DFT results

Within DFT (PBEsol), Al1 Ga2 P3 (space group I-4m2, No. 119) is found to have a shear modulus (Hill average) of 50.44 GPa, a Young's modulus (Hill average) of 126.4 GPa, an elastic constant C11 of 162.4 GPa, an elastic constant C12 of 31.93 GPa and an elastic constant C13 of 61.97 GPa. Within r2SCAN meta-GGA, cubic perovskite CsCdBr3 (space group Pm-3m, No. 221) is found to have a calculated smallest direct gap of 1.759 eV. When CsCdBr3 (P63/mmc) is measured, the optical gap is 4.1 eV (experimental value quoted from earlier work).